Computed values

At the r2SCANh level, Ba6SbB3S12 [P2_1/c, #14] shows a calculated least direct gap of 3.44 eV.
At the rev-vdW-DF2 level, stibnite antimony(III) sulfide [Pnma, #62] shows a lattice constant a of 11.385 Å, a lattice constant b of 3.872 Å and a lattice constant c of 11.099 Å. As measured, Sb2S3 (Pnma) has a = 11.299, b = 3.831, c = 11.227 Å (diffraction, on the paper's own axes).
At the BLYP level, beta-silver(I) molybdate (remark: without LO-TO splitting) shows a highest zone-center phonon of 816 cm-1. Experimentally, it has a highest zone-centre phonon of 873 cm⁻¹ (powder, micro-Raman).
According to HSE06+D3, B1 lithium chloride has a calculated least direct gap of 8.23 eV. In the lab, it shows a band gap of 9.4 eV (NaCl structure).
According to DFT-LDA, tetragonal scheelite bismuth orthovanadate (remark: of the electrons alone, at long wavelengths) has a refractive index of 2.71 and a birefringence of 0.231. Measurements on BiVO4 (phase not stated) find a refractive index of 2.45 (at 670 nm, mean index).
According to r²SCAN, α-BiBO [C2, #5] has an electronic permittivity of 3.31. As measured, it has an electronic permittivity of 2.9 (monoclinic, single crystal, along b, 300 K, polarized IR reflectivity).
At the revPBE+D3 level, Ca3Cr2Si3O12 [Ia-3d, #230] shows an elastic constant C33 of 286 GPa, an elastic constant C44 of 78.8 GPa and an elastic constant C66 of 78.8 GPa. In experiments on it, the C44 is 84 GPa (uvarovite, garnet, single crystal, 298 K).
At the GGA-PBE level, C15 ScAl2 [Fd-3m, #227] shows a volume of 18.2 Å³/atom.
According to MS2, A-lanthanum(III) oxide has an isotropic shear modulus of 41.6 GPa, an isotropic Young's modulus of 112 GPa, an isotropic Poisson's ratio of 0.348, an elastic constant C11 of 213 GPa, an elastic constant C12 of 128 GPa and an elastic constant C13 of 85.5 GPa.
According to PBE0, helvite (Be3Mn4Si3O12S) has a formation energy of -2.57 eV/atom.
At the GGA-PBE level, Li2In2SiS6 [Cc, #9] shows a lattice constant a of 12.270 Å, a lattice constant b of 7.149 Å, a lattice constant c of 12.257 Å and a cell angle β of 110.05 degrees. Measurements on it find a = 12.074, b = 7.022, c = 12.08 Å (single crystal, 296 K, single-crystal diffraction, on the paper's own axes).
At the vdW-DF-cx level, Ba2B10O17 [P-1, #2] shows a volume of 10.6 Å³/atom. Experiment gives Ba2B10O17 (P-1) a volume of 10.64 Å³/atom (296 K, diffraction).